* SrZrO3 in P4/mbm: DFT (PBEsol) E_form -3.38 eV atom⁻¹ [measured: SrZrO3 (Pnma): formation enthalpy -422.6 kcal/mol, or -3.665 eV/atom (298 K)]
* SnSb2Te4 in R-3m: SevenNet-0 (machine-learned potential) (remark: doubtful: it includes the strain energy of another functional's geometry) E_form -0.21 eV atom⁻¹ [measured: formation enthalpy -140.4 kJ/mol, or -0.2079 eV/atom (298 K, EMF)]
* NbN in P63mc: DFT (r2SCAN) incompressibility 239 GPa [measured: NbN (hexagonal epsilon-NbN, P63/mmc): bulk modulus 360 GPa (powder, synchrotron XRD in diamond-anvil cell)]
* RhPt2Te6 in C2/m: PET-OMAD-S (machine-learned potential) E_form -0.39 eV atom⁻¹
* SiGe in R-3m, +1% axial strain in the [11-20] direction: GFN1-xTB (tight binding) minimum optical phonon frequency ω_min at the Γ point (imaginary modes negative) 64.54 cm⁻¹
* Mo2N in I41/amd, (001) plane strained biaxially by -1.5%: DFT (LDA) mean density of states in a window of roughly ±0.2 eV centred on EF 0.659 states/eV per atom
* KLaSn2O6 in P4/mmm, (100) plane strained biaxially by -1.6%: DFT (PBEsol) c-axis lattice parameter 8.045 Å, crystallographic density Dx 6.484 g/cm^3, average nearest-neighbor distance ⟨dNN⟩ 2.164 Å, shortest La nearest-neighbour distance 2.651 Å, largest La–ligand distance in the first coordination shell 2.853 Å, strain component in the direction normal to (100) 0.971 %
* InBiSTe2, sheet: HSEsol calculated smallest direct gap 1.557 eV
* NiCo2Se4 in Fd-3m, (001) plane strained biaxially by -2%: DFT (PBEsol) crystallographic density Dx 7.282 g/cm^3, average nearest-neighbor distance ⟨dNN⟩ 2.263 Å, shortest Ni nearest-neighbour distance 2.239 Å, largest Ni–ligand distance in the first coordination shell 2.239 Å, strain component in the direction normal to (001) 1.870 %
* Hf2CAl in Imm2: LAK calculated band-gap energy 0.00 eV
* Sr2CuSbO6 in Fm-3m: DFT (PBEsol) unit-cell edge length a 7.879 Å, crystallographic density Dx 6.199 g/cm^3, average nearest-neighbor distance ⟨dNN⟩ 2.126 Å, shortest Cu nearest-neighbour distance 1.958 Å, largest Cu–ligand distance in the first coordination shell 1.958 Å
* Sc5In2N7 in C2/m, (001) plane strained biaxially by -2.25%: PW91 calculated band-gap energy 0.77 eV
* LaMnO3 in Pm-3m: DFT (PBE) magnetization M 0.73 Bohr magnetons per atom
* Bi2Te3 in R-3m: hybrid DFT (HSE06) calculated band-gap energy 0.57 eV [measured: band gap 0.14 eV (298 K, indirect)]
* GeSi2O6 in C222, +2% axial strain in the [001] direction: DFT (PBEsol) largest O–ligand distance in the first coordination shell 1.733 Å, mean lateral strain ε_lat -0.860 %
* Cd3Zn3C2Te2 in Cmm2, +2.4% biaxial strain in the (001) plane: PET-OMAD-S (machine-learned potential) E(ε) − E(0) 7.575 meV per atom, mean biaxial stress (tension positive) 2.520 GPa
* Hf3S3Te2Se in P31m, +2% axial strain in the [11-20] direction: rev-vdW-DF2 (remark: doubtful) mean density of states in a window of roughly ±0.2 eV centred on EF 0.065 states/eV per atom
* InAlSb2 in I-42d, +1% biaxial strain in the (001) plane: PBE+D4 E(ε) − E(0) 1.340 meV per atom, mean biaxial stress (tension positive) 0.656 GPa
* HfCl3 in P63/mcm: DFT (LDA) (remark: doubtful: it includes the strain energy of another functional's geometry) E_form -1.92 eV atom⁻¹ [measured: HfCl3 (phase not stated): formation enthalpy -2.11 eV/atom (298 K)]
* InGa3N3Sb in P3m1, (0001) plane strained biaxially by -2%: DFT (LDA) mean density of states in a window of roughly ±0.2 eV centred on EF 0.138 states/eV per atom
* Al3P2As in P3m1, +1% strain along the [0001] axis, no transverse cell relaxation: GFN1-xTB (tight binding) E(ε) − E(0) 0.915 meV per atom, σ_uniaxial (tensile > 0) 1.345 GPa
* GeSb2Se2Te2, sheet, +0.75% uniaxial strain along the shortest lattice vector: rVV10 (remark: doubtful) electron affinity 5.66 eV
* GaAlN2 in P3m1, (0001) plane strained biaxially by -1.5%: DFT (PBEsol) (remark: without LO-TO splitting) highest Γ-point phonon frequency 834 cm⁻¹
* V2NbMoO8 in Cmmm, +0.8% axial strain in the [001] direction: DFT (PBEsol) V/N 10.5 Å³ per atom
* SnSi4Ge11 in Pm, (010) plane strained biaxially by +1%: DFT (PBEsol) E(ε) − E(0) 2.217 meV per atom, mean biaxial stress (tension positive) 1.583 GPa
* full-Heusler Co2VSi: RPBE minimum optical phonon frequency ω_min at the Γ point (imaginary modes negative) 230.3 cm⁻¹
* W3MoCrN5 in P3m1, +0.5% axial strain in the [0001] direction: DFT (PBEsol) mean density of states in a window of roughly ±0.2 eV centred on EF 0.633 states/eV per atom, spin polarisation near the Fermi level 12.15 %, E(ε) − E(0) 0.428 meV per atom, σ_uniaxial (tensile > 0) 3.381 GPa
* CuIn in R-3m: DFT (PBEsol) (remark: doubtful) mean carrier speed at the Fermi energy 10.48 10⁵ m/s
* SnSi2 in P3m1: DFT (r2SCAN) calculated smallest direct gap 0.203 eV
* Nb2O5 in Pmmn: r²SCAN+rVV10 calculated band-gap energy 2.59 eV [measured: Nb2O5 (phase not stated): band gap 3.4 eV (n-type)]
* β-CuSe: DFT (r2SCAN) mean density of states in a window of roughly ±0.4 eV centred on EF 0.345 states/eV per atom, total energy with respect to the P63/mmc structure -3.35 meV per atom
* PbCaTi2O6 in P4/mmm: DFT (PBE) (remark: doubtful) harmonic average of the effective mass of holes over crystal directions 1.441 m_e